HSE gives Cs2MgMnF6 (P4/mmm) a computed band gap of 6.55 eV.
HSE gives K3MoF6 (Fm-3m) a computed minimum direct band gap of 3.55 eV.
r2SCAN+D4 gives La2GeBr2 (R-3m) a formation energy of -1.75 eV per atom.
vdW-DF-cx gives ordered AsTe0.5Se0.5 (P21/m) a computed band gap of 0.00 eV.
r2SCAN+U predicts that Mn3CrO6 (Ibca) has a formation energy of -2.09 eV per atom.
r2SCAN+rVV10 gives GdReO4I2 (I-4m2) a computed minimum direct band gap of 1.80 eV.
r²SCAN predicts that Au7P10I (P-31m) has a volume of 20.9 Å³ per atom. Experiment gives it a volume of 20.44 Å³/atom (diffraction).
GGA-PBE gives Sr4MnO5 (Pmmm) a largest atom-resolved magnetic moment of 2.42 Bohr magnetons, a magnetisation μ0M of 0.00 T, an unsigned degree of spin polarisation at EF of 0.0 % and a lowest energy among non-FM spin configurations, referenced to FM of -78 meV per magnetic atom.
r2SCAN+U predicts that Ni2TiO4 (Cmmm) has a largest atom-resolved magnetic moment of 1.67 Bohr magnetons, a magnetisation μ0M of 0.00 T and a lowest energy among non-FM spin configurations, referenced to FM of -92 meV per magnetic atom.
r²SCAN gives Co2FeGa (Fm-3m) a G-modulus of 105 GPa and a Young's modulus E of 269 GPa.
r²SCAN gives K2CrO4 (C2/m) a mass per unit volume of 2.77 g/cm^3, a ΔE vs. competing phases of 9 meV per atom and an E_coh of 4.50 eV per atom. As measured, K2CrO4 (orthorhombic, Pnma) has a density of 2.732 g/cm³ (291 K).
r2SCAN+U gives Fe2O(PO4) (I41md) a largest altermagnetic band splitting of 0.56 eV, an avg. altermagnetic splitting ΔE_avg of 0.204 eV and an energy of the lowest non-altermagnetic order relative to the lowest altermagnetic order of 25.7 meV per magnetic atom.
GGA-PBE gives Bi4O5Se (P2/c) (compare: mixture) a volume per atom (PBE) of 18.80 Å³ per atom and a formation energy ΔEf at the Perdew–Burke–Ernzerhof level of -1.043 eV per atom.
r²SCAN predicts that Ti3Ru4Rh2Sb3 (P-3m1) has a largest atom-resolved magnetic moment of 0.72 Bohr magnetons, a magnetisation μ0M of 0.31 T, an unsigned degree of spin polarisation at EF of 93 % and a lowest energy among non-FM spin configurations, referenced to FM of 17 meV per magnetic atom.
PBEsol+DMFT at 600 K, paramagnetic predicts that beta-BiFeO3 (Pnma) has a highest DMFT-calculated instantaneous local moment along the quantization axis of 4.72 Bohr magnetons, a maximum persistent local moment μ_loc (one Cartesian component, paramagnetic DMFT) of 4.7 Bohr magnetons and a PM-phase electronic gap within DMFT of 3.1 eV.
r²SCAN predicts that LiNi2SbO6 (R3) has a computed band gap of 1.32 eV.
r²SCAN gives SrSnP2Se6 (P21) a mass per unit volume of 4.53 g/cm^3, a ΔE vs. competing phases of 11 meV per atom and an E_coh of 3.41 eV per atom.
r2SCAN+U predicts that MnGaCrO5 (Cc) has a net spin moment of 0.00 μB/atom.
r²SCAN predicts that LaAgOS (P4/nmm) has a volume of 18.8 Å³ per atom. When it is measured, the volume is 18.74 Å³/atom (diffraction).
r2SCAN+rVV10 predicts that Cs7Cu2Cl11 (P-1) (remark: the magnetic order is undecided) has a largest atom-resolved magnetic moment of 0.57 Bohr magnetons, a magnetisation μ0M of 0.04 T and a lowest energy among non-FM spin configurations, referenced to FM of 0.0 meV per magnetic atom.
r²SCAN predicts that Ca5Rh9Si4 (P-6m2) has a mass per unit volume of 6.80 g/cm^3, a ΔE vs. competing phases of 20 meV per atom, an E_coh of 5.14 eV per atom and a D(EF) of 0.44 per eV per atom.
r2SCAN+U predicts that MnVF4 (P21/c) has a largest altermagnetic band splitting of 0.03 eV, an avg. altermagnetic splitting ΔE_avg of 0.006 eV and an energy of the lowest non-altermagnetic order relative to the lowest altermagnetic order of 5.0 meV per magnetic atom.
r²SCAN gives ScAlSi (I4/mmm) a formation energy of -0.59 eV per atom.
r²SCAN gives CuFe2S3 (Imm2) a net spin moment of 0.00 μB/atom.
r²SCAN gives Tl2TiS3 (P21/m) a computed band gap of 0.59 eV.
GGA-PBE gives HoNbRu4Ge2 (I41/amd) (NSP calculation) a bulk modulus B0 of 196 GPa.
GGA-PBE predicts that MgO has a net spin moment of 0.00 μB/atom.
GGA-PBE gives hexagonal LiI a formation energy of -1.24 eV per atom. As measured, LiI (Fm-3m) has a formation enthalpy of -64.8 kcal/mol, or -1.41 eV/atom (single crystal, 298 K).
r2SCAN+rVV10 gives GdWO4Br (C2/m) (remark: the magnetic order is undecided) a net spin moment of 0.00 μB/atom.
r2SCAN+D3 predicts that Mg(ClO4)2·4H2O (C2/m) has a volume of 9.9 Å³ per atom. Measurements on it find a volume of 10.97 Å³/atom (348 K, diffraction).
r2SCAN+U predicts that V7O15 (P-1) has a computed band gap of 0.72 eV.
r2SCAN+U gives La3FeO5 (Pmmm) a largest atom-resolved magnetic moment of 2.85 Bohr magnetons, a magnetisation μ0M of 0.00 T and a lowest energy among non-FM spin configurations, referenced to FM of -38 meV per magnetic atom.